CsC2O2 in C2/m, monoclinic, +2.4% uniaxial deformation along [010], cell otherwise fixed | DFT (PBEsol) | calculated minimum direct band gap: 2.774 eV
La2CaNi2 in Cmmm, orthorhombic | DFT (PBEsol) | min. optical phonon freq. at Γ (imag. as negative): 57.33 cm-1 | λe-ph: 0.555 | electron mean free path at room temperature: 3.636 nm
γ-TaNO, under uniaxial strain of -3% in the [001] direction | DFT (r2SCAN) (remark: without LO-TO splitting) | ω_max(Γ): 972 cm-1; vs expt.: unstrained TaNO (P21/c): highest zone-centre phonon 835 cm⁻¹ (powder, Raman at ambient conditions)
Al4NP2As in Pm, monoclinic, in the unit cell of Ga4NP2As | PET-MAD-S 1.6 (machine-learned potential) (remark: without LO-TO splitting) | ω_max(Γ): 606 cm-1
ScIn2N3 in P-3m1, -0.5% biaxial strain in the (0001) plane | PBE0 | calculated energy gap: 2.92 eV
CsLuO2 in R-3m, on the lattice of CsLaO2 | LAK | calculated minimum direct band gap: 2.870 eV
MnNi7 in Fm-3m, cubic, -0.75% (001) biaxial strain | DFT (LDA) | magnetic moment: 0.92 Bohr magnetons per atom
Zn2ScAl3O8 in R-3m | DFT (r2SCAN) | ΔEf: -2.93 eV/atom
TiVS4 in P2/m, monoclinic | rVV10 | K0: 42 GPa
CaCl4 in P-1, triclinic | DFT (PBEsol) | calculated energy gap: 2.52 eV
Hf3SiO8 in I-42m, tetragonal | DFT (PBEsol) | average high-frequency dielectric constant: 4.742 | long-wavelength index of refraction (isotropic average): 2.178 | birefringence n∥ − n⊥ relative to the optic axis: -0.067
In2Ga2PAs3 in P3m1, trigonal, 2 GPa | rMS-RPBEl | atomic volume: 24.8 Å3/atom